Simulation summary

PBE predicts that Co6FeMn (space group P4/mmm) (remark: doubtful: it includes the strain energy of another functional's geometry) has an E_f of 0.15 eV/atom. r²SCAN predicts that TiSiC2 (space group P6_3mc) (-2% (0001) biaxial strain) has a calculated bandgap of 1.01 eV. PBEsol gives FeRu (space group Cm) (+0.5% (001) biaxial strain) (remark: doubtful) a density of states N(E) averaged over approximately EF ± 0.2 eV of 1.438 states/eV per atom, an E_strained − E_unstrained of 1.035 meV/atom and a ⟨σ∥⟩ (tension positive) of 2.832 GPa. vdW-DF-C09 gives SnLi3C2 (space group Imm2) (P = 2 GPa) an average volume per atom of 15.9 Å3/atom. LDA gives MoTi (space group Pm-3m) an average volume per atom of 15.0 Å3/atom. PBE+D3 gives cubic perovskite CaCsCl3 (space group Pm-3m) a calculated minimum vertical band gap of 5.626 eV. PBE gives Hg3Rb5 (space group P3m1) an E_f of -0.11 eV/atom. PBE gives WMgCd2O6 (space group I4/m) an E_f of -1.80 eV/atom. PET-OMAD-S (machine-learned potential) gives Mg2GePBr3 (space group P4/mmm) a single-crystal elastic constant C44 of 21.08 GPa. Experimentally, unstrained La2O3 (Ia-3) has a volume of 18.62 Å³/atom (diffraction). PET-MAD-S 1.6 (machine-learned potential) predicts that bixbyite La2O3 (+0.8% (111) biaxial strain) has an average volume per atom of 18.3 Å3/atom. PBEsol gives GeSi7 (space group Amm2) (P = 6 GPa) an average volume per atom of 19.2 Å3/atom. Experimentally, ZnS (F-43m) has an electronic permittivity of 5.07 (zincblende) and a refractive index of 2.3 (cubic, at 1060 nm, 298 K). Experimentally, ZnS (wurtzite, P63mc) has a size of the birefringence of 0.02. RPBE predicts that zinc-blende ZnS (space group F-43m) has a one-third of the trace of the high-frequency dielectric tensor of 5.763, a mean long-wavelength refractive index of 2.401 and an extraordinary minus ordinary refractive index of 0.000. LDA gives In2PAs (space group P3m1) an average volume per atom of 25.9 Å3/atom. r²SCAN predicts that Cr2Ti2ZrN5 (space group R3m) (remark: doubtful) has a density of states N(E) averaged over approximately EF ± 0.2 eV of 0.315 states/eV per atom, a spin polarization around the Fermi energy of -27.64 % and a maximum local spin moment of 2.601 μ_B. PBEsol predicts that AlAg2BC2 (space group P-6m2) (P = 2 GPa) has a density of states N(E) averaged over approximately EF ± 0.2 eV of 0.222 states/eV per atom. r²SCAN gives PbSi5C3Ge3 (space group P3m1) (+0.75% [1-100] uniaxial strain) a density of states N(E) averaged over approximately EF ± 0.4 eV of 0.087 states/eV per atom. PBE predicts that AgCuIn2Na12O8 (space group Amm2) has a crystal density of 2.993 g/cm3, an average nearest-neighbour interatomic distance of 2.180 angstrom, a lattice constant a of 4.585 angstrom, a b lattice parameter of 13.84 angstrom, a c lattice constant of 14.08 angstrom and an average distance from the In site to its 2 nearest neighbors of 2.147 angstrom. BLYP gives Al5Rh4Ni (space group P4/m) a density of states N(E) averaged over approximately EF ± 0.2 eV of 0.410 states/eV per atom. PBE predicts that Ga2Co3Er (space group P6/mmm) has an average volume per atom of 14.7 Å3/atom. r2SCAN+rVV10 predicts that Ga3In9Se6TeS5 (space group P31m) ((0001) biaxial strain, ε∥ = -3%, ε⊥ = 0) has a calculated minimum vertical band gap of 1.464 eV. PBEsol predicts that Sc3InN4 (space group R-3m) has a lattice constant a of 3.207 angstrom, a c lattice constant of 31.09 angstrom, a crystal density of 5.499 g/cm3, an average nearest-neighbour interatomic distance of 2.246 angstrom, a minimum first-shell coordination distance d_min of Sc of 2.226 angstrom and a longest Sc bond length in the first coordination shell of 2.256 angstrom. PET-OMat-S (machine-learned potential) predicts that TiHfCs4Cl12 (space group R-3m) (P = 8 GPa) has an average volume per atom of 24.2 Å3/atom. Stillinger-Weber (force field) predicts that Cd4Hg2STe5 (space group P3m1) (remark: without LO-TO splitting) has a maximum zone-center phonon frequency (no LO-TO splitting) of 308 1/cm. As measured, unstrained InN (P63mc) has a = 3.53, c = 5.69 Å. As measured, unstrained InN (wurtzite, P63mc) has a density of 6.88 g/cm³ (300 K). PBEsol predicts that wurtzite InN (space group P63mc) (-0.75% biaxial strain in the (10-10) plane) has a c lattice constant of 5.673 angstrom, a crystal density of 6.958 g/cm3, an average nearest-neighbour interatomic distance of 2.152 angstrom, a minimum first-shell coordination distance d_min of In of 2.152 angstrom, a longest In bond length in the first coordination shell of 2.159 angstrom and a relative change in the (10-10) interplanar spacing of 0.695 %. Measurements on Na2SO4 (Cmcm) find a volume of 12.57 Å³/atom (diffraction). PET-OMat-S (machine-learned potential) predicts that phase III Na2SO4 has an average volume per atom of 13.0 Å3/atom. PBEsol predicts that Cu3S2Se (space group P-6m2) (+2.4% uniaxial strain along [0001], other dimensions held) (remark: doubtful) has a uniaxial stress (tension positive) of 3.755 GPa. PET-OMat-S (machine-learned potential) gives L21 InCu2Sc a Voigt–Reuss–Hill shear modulus of 46.19 GPa, an aggregate Young's modulus Y (VRH) of 119.4 GPa, a single-crystal elastic constant C11 of 128.2 GPa, a single-crystal elastic constant C12 of 80.01 GPa, a single-crystal elastic constant C44 of 71.27 GPa and a νH of 0.293. PET-OMat-S (machine-learned potential) gives TaTiCN (space group P3m1) an average volume per atom of 10.8 Å3/atom. PBEsol predicts that Cu2ZnSnSTe3 (space group P1) (-2.4% uniaxial strain along [001]) has a lattice constant a of 5.937 angstrom, a b lattice parameter of 5.941 angstrom, a c lattice constant of 7.008 angstrom, a crystal density of 5.937 g/cm3, an average nearest-neighbour interatomic distance of 2.405 angstrom and a minimum first-shell coordination distance d_min of Cu of 2.248 angstrom. MACE-MPA-0 (machine-learned potential) predicts that Si3Se2O4 (space group C2) has a softest optical mode frequency at q = 0 (negative if unstable) of 23.01 1/cm. PET-OMat-S (machine-learned potential) gives MnMg3O4 (space group C2/m) (-0.75% [001] uniaxial strain) an E_strained − E_unstrained of 0.423 meV/atom and a uniaxial stress (tension positive) of -1.832 GPa. In experiments on Ga2IrLi (Fm-3m), the band gap is 0 eV (a metal, no gap). PBE predicts that Ga2IrLi (space group Fm-3m) has a calculated bandgap of 0.00 eV.